Calculated properties

orthorhombic PtSi [Pnma], (010) surface, 5.5 Å film by SevenNet-l3i5 (machine-learned potential) → specific surface energy 1.35 J/m2
CN2Nb3(0 1 0) surface [Immm], film thickness 8.8 Å by DFT-PBE → work function Φ 3.27 eV
rhombohedral aluminum carbide(11-20) surface, film thickness 8.3 Å by DFT (LDA) (remark: doubtful: it includes the strain energy of another functional's geometry) → specific surface energy 2.10 J/m2
vanadium tungsten nitride (VW2N3) [Amm2], (0 1 0) surface plane, film thickness 4.3 Å by DFT-PBE → work function Φ 4.25 eV
gallium bismuthide (GaBi), (110)-cut slab, about 9 Å thick, with antimony in place of the outermost bismuth by DFT-PBEsol → IP 4.42 eV
iron nickel boride (FeNiB2) [Amm2], neutral Fe antisite on the Ni site, 24-atom supercell by DFT-PBE (remark: doubtful) → electronic density of states near the Fermi level (within about 0.4 eV) 0.438 states/eV per atom, spin polarization near E_F -7.65 %, net spin magnetisation per cell 5.17 Bohr magnetons, largest on-site spin moment 1.070 Bohr magnetons
double perovskite BYNO(1 1 0) surface, film thickness 8.9 Å by DFT-r2SCAN → specific surface energy 1.43 J/m2
Si2N2O [Cmc21] by DFT (LDA) (remark: doubtful: it includes the strain energy of another functional's geometry) → formation energy -1.99 eV per atom [experimental value: formation enthalpy -888 kJ/mol (powder, 298.15 K, Knudsen-cell mass spectrometry)]
potassium mercury phosphide (K4HgP2) [R-3m], Ba on the K site (9-fold site), doped with 25% barium and biaxially strained by +0.8% in the (0001) plane by DFT-HSE06 → calculated largest energy gap near the Fermi level 1.112 eV, calculated gap between the highest occupied and lowest unoccupied levels 0.000 eV
GaAlP2 [P-4m2], (100) surface, 9.7 Å film by DFT-PBE → electron affinity 4.48 eV
rhombohedral germanium selenide [R3m], 2D sheet, 2L by DFT (LDA) (remark: doubtful) → electron affinity 4.69 eV [experimental value: GeSe (Pnma): electron affinity 4.27 eV (ionisation energy less the band gap)]
Heusler Co2GaMn(1 1 0) surface, film thickness 4.0 Å by SevenNet-0 (machine-learned potential) → specific surface energy 1.87 J/m2